Compound  Symmetry  System  Theory  Remark  Result  expt.
InLuCsF7  Amm2, #38  -  r2SCAN  -  static dielectric constant κ 7.2  -
PdNi2W3Ti6  Immm, #71  -  PBEsol  -  E_f -0.23 eV/atom  -
SrPbF6  P312  on the lattice of SrSnF6  MS0  -  calculated minimum direct band gap 4.346 eV  -
AlB2-type CrB2  -  sheared by +1.5% between the [1-100] and [11-20] axes  HISS  without LO-TO splitting  highest-frequency Γ mode without LO–TO splitting 959 cm-1  -
Li2TeO3  P321, #150  -  PBEsol  -  volume 12.6 Å3/atom  Li2TeO3 (C2/m): volume 27.53 Å³/atom (diffraction)
AlZn2NO2  Cmc21, #36  -  SevenNet-l3i5 (machine-learned potential)  -  Voigt–Reuss–Hill shear modulus 57.81 GPa; Young's modulus E in the Hill approximation 152.6 GPa; ν (Hill average) 0.320; isotropic aggregate VP 6.753 km s⁻¹; polycrystalline shear wave velocity 3.474 km s⁻¹; elastic-constant Debye temperature TD 509.2 K  -
Tl4CdSb4Te  R3m, #160  -  r2SCAN  -  E_f -0.02 eV/atom  -
Hg2Zn3PbS5Se  Cm, #8  -  HSE06  without LO-TO splitting  highest-frequency Γ mode without LO–TO splitting 330 cm-1  -
Zn2MgSrGe2  P-3m1, #164  -0.8% equibiaxial strain in (0001)  PET-MAD-S 1.6 (machine-learned potential)  without LO-TO splitting  highest-frequency Γ mode without LO–TO splitting 231 cm-1  -
Cd3Ba3SbAs2H3  R3, #146  -  HSEsol  -  elastic-constant Debye temperature TD 255.8 K  -
Al5InN6  P31m, #157  -  PBEsol  -  E_f -1.21 eV/atom  -
BiNa2KBr6  R3, #146  +0.8% equibiaxial strain in (0001)  HISS  -  calculated band gap Eg 4.86 eV  -
Mo2NbTaP4  Pmm2, #25  -  HSE06  without LO-TO splitting  highest-frequency Γ mode without LO–TO splitting 444 cm-1  -
ReNb2S2Se4  P3m1  -  LDA  -  calculated band gap Eg 0.00 eV  -
Si2Se3S  P21, #4  -  MACE-MPA-0+D3(BJ) (machine-learned potential)  -  volume 25.5 Å3/atom  -
AlCu5Ag2  I4/mmm, #139  -  r2SCAN  -  density of electronic states g(E) within roughly 0.2 eV on either side of the Fermi level 0.246 states/eV per atom  -
RuLiAs2O6  R3, #146  -  PBEsol  not the ground state  softest optical mode frequency at q = 0 (negative if unstable) 80.22 cm-1  -
Co2NbSi2  I4/mmm, #139  -  HISS  -  density of electronic states g(E) within roughly 0.4 eV on either side of the Fermi level 0.297 states/eV per atom; maximum zone-centre vibrational frequency of the computational cell 571.4 cm-1  -
Fe2CdSiP  I4mm, #107  -  r2SCAN  -  volume 13.5 Å3/atom  -
ScPS4  P-1  -  MACE-MPA-0+D3(BJ) (machine-learned potential)  -  E_f -1.06 eV/atom  -
β-Si3N4  -  -  MACE-MPA-0 (machine-learned potential)  -  volume 10.6 Å3/atom  volume 10.42 Å³/atom (diffraction)
Pt9Cd2In  P-3m1  -  HSE06  -  E_f -0.35 eV/atom  -
AlPtLa2  Amm2, #38  -  PET-MAD-S 1.6 (machine-learned potential)  -  Voigt–Reuss–Hill shear modulus 11.52 GPa; Young's modulus E in the Hill approximation 32.46 GPa; ν (Hill average) 0.408; isotropic aggregate VP 3.113 km s⁻¹; polycrystalline shear wave velocity 1.224 km s⁻¹; elastic-constant Debye temperature TD 137.7 K  -
AlB4P4Sb  I-4  -  vdW-DF-cx  -  volume 14.7 Å3/atom  -
CuAgBa2  R3m, #160  -  BEEF-vdW  -  density of electronic states g(E) within roughly 0.2 eV on either side of the Fermi level 0.736 states/eV per atom; mean Fermi speed 3.488 10⁵ m/s  -
CsDyS2  P63/mmc  -  HSE06  -  density of electronic states g(E) within roughly 0.2 eV on either side of the Fermi level 0.730 states/eV per atom; spin polarisation of the electronic states near the Fermi level -100 %; largest local spin magnetic moment μ_spin 4.908 μB  -
Ru7Ir  Fm-3m, #225  -  HSE06  -  density of electronic states g(E) within roughly 0.2 eV on either side of the Fermi level 0.786 states/eV per atom  -
In2HgSrGe  I4mm, #107  -  r2SCAN  without LO-TO splitting  highest-frequency Γ mode without LO–TO splitting 185 cm-1  -
BN  Fmm2, #42  sheared by +1.5% between the [100] and [010] axes  G0W0+BSE  -  Eb^exc of the direct-exciton ground state 0.734 eV; excitation energy of the lowest-lying bright excitonic state 5.849 eV; n at 589 nm including e–h interaction 2.088  unstrained BN (hexagonal, P63/mmc): exciton binding energy 150 meV (approximate); unstrained BN (zincblende, F-43m): refractive index 2.117 (nominally at 540-590 nm)
Ta2WV2  R-3m, #166  at the lattice parameters of V2WMo2  OFR2  -  density of electronic states g(E) within roughly 0.2 eV on either side of the Fermi level 1.202 states/eV per atom  -
Y2MgAl  P4/mmm  -  optB88-vdW  -  calculated band gap Eg 0.00 eV  -
Cd4MnSe2Te3  Imm2  -  PBEsol  not the ground state  B0 46 GPa  -